Calculated properties

## LaCu₂BiO₂Se₂ [P4mm, no. 99], Sb(Bi), 1 in 4
r2SCAN results
computed largest eigenvalue gap in the neighborhood of the Fermi level: 0.437 eV
computed highest occupied to lowest unoccupied eigenvalue gap: 0.437 eV

## Zr2O [P42/mnm]
LDA results
remark: doubtful: it includes the strain energy of another functional's geometry
E_form: -2.09 eV atom⁻¹

## LiH₂N, neutral V(H) in a sheet, 48-atom cell
TM results
total magnetic moment per cell: 1 μ_B

## TiMo₅IrAg [Pmm2, no. 25], Au(Ag), 1 in 4
vdW-DF-cx results
remark: doubtful: it includes the strain energy of another functional's geometry
ΔE_sub: -0.94 eV

## ZrTi₂Pd₅ [Imm2, no. 44]
r2SCAN results
remark: doubtful: the cell and its end members may not have kept one structure
excess enthalpy over a mechanical mixture of P4/mmm Ti₃Pd₅ and P4/mmm Zr₃Pd₅: 12.46 meV atom⁻¹

## SrCa₂ZnO₄ [Cmcm, no. 63]
HSEsol results
computed largest eigenvalue gap in the neighborhood of the Fermi level: 4.708 eV
computed highest occupied to lowest unoccupied eigenvalue gap: 4.708 eV

## Ba2BiSbO6 [C2/m], (010) surface, 6.0 Å film
HISS results
remark: doubtful: it includes the strain energy of another functional's geometry
surface formation energy: 0.71 J m⁻²

## ordered CuSe₀.₅S₀.₅ [P2₁, no. 4]
HSE06 results
electronic DOS in a window of about ±0.4 eV centered on the Fermi energy: 0.064 states/eV per atom

## Pt₅Al [P4/mmm, no. 123]
r2SCAN results
E_form: -0.42 eV atom⁻¹

## CaPtGa [P-6m2, no. 187], neutral Pt(Ga), 36-atom cell
HSEsol results
electronic DOS in a window of about ±0.4 eV centered on the Fermi energy: 0.435 states/eV per atom

## Sc3RhPt3 [R-3]
PBEsol results
electronic DOS in a window of about ±0.4 eV centered on the Fermi energy: 0.509 states/eV per atom

## Ba₆Au₂Al [Fmmm, no. 69]
LDA results
electronic DOS in a window of about ±0.2 eV centered on the Fermi energy: 0.928 states/eV per atom

## Mg2Si [Fm-3m]
PBEsol results
mean atomic volume: 21.1 Å³ per atom
experiment: volume = 21.22 Å³/atom (diffraction)

## Sr₂Sc₂Bi₂S [I4/mmm, no. 139], neutral V(Sc), 35-atom cell
HISS results
electronic DOS in a window of about ±0.4 eV centered on the Fermi energy: 0.571 states/eV per atom

## Hf₆VAs₂ [P31m, no. 157]
HSEsol results
electronic DOS in a window of about ±0.4 eV centered on the Fermi energy: 0.562 states/eV per atom

## TiPd₃ [I4/mmm, no. 139]
vdW-DF3-opt1 results
electronic DOS in a window of about ±0.4 eV centered on the Fermi energy: 0.649 states/eV per atom

## Mg₄PdBi [C2/c, no. 15], neutral V(Mg) (4-fold site), 24-atom cell
SG4 results
electronic DOS in a window of about ±0.4 eV centered on the Fermi energy: 0.364 states/eV per atom

## ordered PbS₀.₂Te₀.₈ [Immm, no. 71]
BLYP results
E_form: -0.50 eV atom⁻¹

## VCrFe₁₀Pd₄ [Cmmm, no. 65]
PET-OMat-S (machine-learned potential) results
remark: doubtful: it relaxed to a cell whose proportions differ from the given one's by over 8%
K0: 136 GPa

## Co₁₀NiCu [P3m1, no. 156]
PBEsol results
a-axis lattice constant: 2.457 angstrom
lattice parameter c: 23.98 angstrom

## Ir₃Zn₇ [P-1, no. 2], Al(Zn) (site 4 of 4), 1 in 21
PET-OMat-S (machine-learned potential) results
ΔE_sub: -0.61 eV

## PtGaSi [P4/nmm, no. 129]
MACE-MPA-0 (machine-learned potential) results
mean atomic volume: 17.0 Å³ per atom

## BaSrIr₂Rh₄In₈ [P2/m, no. 10]
PET-OMat-S (machine-learned potential) results
transverse sound velocity vt of the polycrystalline aggregate: 1.941 km s⁻¹
Debye temperature derived from elastic moduli: 228.0 K

## MgCdSeTe [Cc, no. 9], neutral V(Cd), 32-atom cell
HSE06 results
mean outward displacement of first-shell atoms from the defect site: -0.353 angstrom
largest host-atom relaxation distance: 0.880 angstrom

## Ir2CuNi [Pmm2]
RPA@r²SCAN results
excess enthalpy over a mechanical mixture of Pmmn IrNi and Pmmn IrCu: 11.33 meV atom⁻¹

## MgMo₂O₅ [Cmcm, no. 63], S(O) (next to 1 Mg and 3 Mo), 1 in 30
HSE06 results
remark: doubtful: the cell isn't fully relaxed
ΔE_sub: 0.45 eV

## Sr₂Ga₂Ge [C2/m, no. 12], neutral Srᵢ, 30-atom cell, from the pure elements
PBEsol results
formation enthalpy: 1.69 eV

## Pd₇Cu₅ [C2/m, no. 12]
MEAM (force field) results
mean atomic volume: 13.0 Å³ per atom

## Ca₂CdSb₂(100) [Pnma, no. 62], 10.7 Å film
HSE03 results
computed E_gap: 1.16 eV

## MnAuSe4 [P2/m], Br substituting for Se (next to 2 Au and 1 Mn), 6.25% Br
optB88-vdW results
electronic DOS in a window of about ±0.4 eV centered on the Fermi energy: 0.430 states/eV per atom
spin polarisation in the vicinity of the Fermi level: -43.52 %
total magnetic moment per cell: 7.343 μ_B
maximum local spin moment: 2.194 μ_B

## barium hafnium sulfide(10-10) [R-3c, no. 167], 8.1 Å film
PET-MAD-S 1.6 (machine-learned potential) results
surface formation energy: 0.62 J m⁻²

## Sr₂RuH₆(110) [Fm-3m, no. 225], 8.0 Å film
r2SCAN results
computed E_gap: 2.12 eV